Calculations on Ra2SnO4 in I4/mmm with HSE yield a theoretical least direct gap of 4.30 eV, a theoretical band gap with spin-orbit coupling of 3.86 eV, a density of 8.71 g/cm³ and an energy above competing phases of -40 meV/atom. Experiment gives CuAs2O4 (P42/mbc) a volume of 14.69 Å³/atom (diffraction). Calculations on trippkeite (copper(II) metaarsenite) with r2SCAN+U+rVV10, at 300 K with vibrations yield a volume at 300 K with vibrations by r2SCAN+U of 14.58 Å³ per atom. With GGA-PBEsol, we obtain for Ba₅Sc₂Nb₃Te₅ in I4/mmm, tetragonal a formation energy of -1.12 eV/atom. Calculations on ordered Hf₁.₅Ti₀.₅CN in R3̄m, rhombohedral with r²SCAN yield a formation energy of -1.49 eV/atom. With HSE, we obtain for a neutral O vacancy in Li4HfZrO6 in C2 a change of the net moment by a vacancy of 0.00 μB. Calculations on LiBiO₃ (lithium bismuthate) in Pccn, orthorhombic with HSE yield a volume of 11.6 Å³/atom. With r2SCAN+rVV10, we obtain for beta-cuprous iodide in P6₃mc, hexagonal (remark: with spin-orbit coupling) an energy above competing phases of 36 meV/atom. Calculations on Li₁₂Al₁₃O₂₆ in P1, triclinic with r²SCAN yield a formation energy of -2.90 eV/atom. Calculations on the (010) surface of KCuZrS3 in Cmcm with r²SCAN yield an ionization energy of 2.13 eV. Calculations on Ni₁₂Cu₅Zn₅InTe₂ in P4/mmm, tetragonal with r²SCAN yield a net magnetic moment of 0.00 μB/atom. With r2SCAN+rVV10, we obtain for ThSnTe₃ in Pnma, orthorhombic a theoretical band gap of 1.29 eV. Calculations on BeAl₂SbAsTe in P3m1, trigonal with r2SCAN+rVV10 yield a net magnetic moment of 0.00 μB/atom.